Simulation summary

r2SCAN gives orthorhombic perovskite SrPbO3 an E_form of -1.93 eV atom⁻¹. Measurements on SrPbO3 (Pnma) find a formation enthalpy of -949.4 kJ/mol (powder, 298.15 K, isoperibol solution calorimetry in 6M HCl).
r2SCAN gives InRe3N6 (No. 155) an E_form of -0.14 eV atom⁻¹.
r2SCAN gives Ca10O(AsO4)6 (No. 174) an E_form of -2.52 eV atom⁻¹.
r2SCAN predicts that Cu3Ga (No. 59) has an E_form of -0.10 eV atom⁻¹.
r2SCAN+rVV10 predicts that Cs2ZnHfS4 (No. 15) has an E_form of -1.50 eV atom⁻¹.
r2SCAN+rVV10 gives Lu2Y5Ni2 (No. 15) an E_form of -0.18 eV atom⁻¹.
PBE0 predicts that Ag3CrF6 (No. 167) has an E_form of -1.92 eV atom⁻¹.
HSEsol gives CdCN2 (No. 166) an E_form of 0.06 eV atom⁻¹.
r2SCAN+rVV10 gives Bi4Cu4O4S5 (P4/mmm) an E_form of -0.72 eV atom⁻¹.
r2SCAN gives LiTaO2 (No. 187) an E_form of -2.58 eV atom⁻¹.
r2SCAN gives Mg8TiHg7 (Pmm2) an E_form of -0.17 eV atom⁻¹.
rev-vdW-DF2 predicts that Sb(BF4)F4 (No. 63) has an E_form of -2.44 eV atom⁻¹.